Computed values

Fe2RuAl3 (space group P4/mmm) by SevenNet-l3i5 (machine-learned potential) -> cell volume per atom 12 Å³ per atom
HfNiCuAl (space group F-43m) by MACE-MPA-0 (machine-learned potential) -> cell volume per atom 14 Å³ per atom
MgZrNi4 (space group F-43m) by vdW-DF-C09 -> cell volume per atom 13 Å³ per atom
ScAlN2 (space group C2/m), +1% uniaxial strain along [100] by DFT (r2SCAN) -> cell volume per atom 10 Å³ per atom
C (space group Fd-3m), -1.5% uniaxial strain along [110] by DFT-PBEsol -> cell volume per atom 6 Å³ per atom [observed: unstrained C (Fd-3m): volume = 5.67 Å³/atom (323 K, diffraction)]
In<sub>2</sub>GaSb<sub>3</sub> (space group P3m1) by DFT-PBEsol -> cell volume per atom 33 Å³ per atom
HfZrMn<sub>4</sub> (space group F-43m) by DFT-PBEsol -> cell volume per atom 14 Å³ per atom
WMoPtAl (space group F-43m) by HISS -> cell volume per atom 15 Å³ per atom
MgScPtRh (space group F-43m) by DFT (LDA) -> cell volume per atom 15 Å³ per atom
Ni<sub>2</sub>AuAl (space group P4/mmm) by DFT (r2SCAN) -> cell volume per atom 13 Å³ per atom
NbMnRuIr (space group F-43m) by hybrid DFT (HSE06) -> cell volume per atom 15 Å³ per atom
GaFeN<sub>8</sub> (space group P-1) by SevenNet-l3i5 (machine-learned potential) -> cell volume per atom 8 Å³ per atom
CsKLiP (space group R3m) by DFT (r2SCAN) (remark: doubtful: two programs disagree under PBEsol) -> cell volume per atom 37 Å³ per atom
Mg3Nd (space group Fm-3m) by HSE12 -> cell volume per atom 27 Å³ per atom [observed: volume = 25.23 Å³/atom (diffraction)]
Pd2NiAl3 (space group P4/mmm) by vdW-DF-C09 -> cell volume per atom 13 Å³ per atom
CsCaP (space group P4/nmm) by MS-PBEl -> cell volume per atom 37 Å³ per atom
YAu<sub>2</sub>Zn<sub>3</sub> (space group P6/mmm) by SOGGA -> cell volume per atom 17 Å³ per atom
GaAlPSb (space group P-4m2), at 3 GPa by DFT-PBEsol -> cell volume per atom 23 Å³ per atom
PbGe<sub>3</sub> (space group C2/m) by PET-OMAD-S (machine-learned potential) -> cell volume per atom 27 Å³ per atom
VTaNbC<sub>3</sub> (space group Imm2) by DFT (r2SCAN) -> cell volume per atom 11 Å³ per atom
Hf3Ru6In2Ga (space group Immm) by hybrid DFT (HSE06) -> cell volume per atom 16 Å³ per atom
Sc<sub>3</sub>Ru<sub>2</sub>Ir (space group P4/mmm) by DFT (r2SCAN) -> cell volume per atom 16 Å³ per atom
Pt2CoAl3 (space group P4/mmm), -1.5% uniaxial strain along [110] by DFT-PBEsol -> cell volume per atom 13 Å³ per atom
PtAl<sub>5</sub> (space group P-3m1) by OFR2 -> cell volume per atom 16 Å³ per atom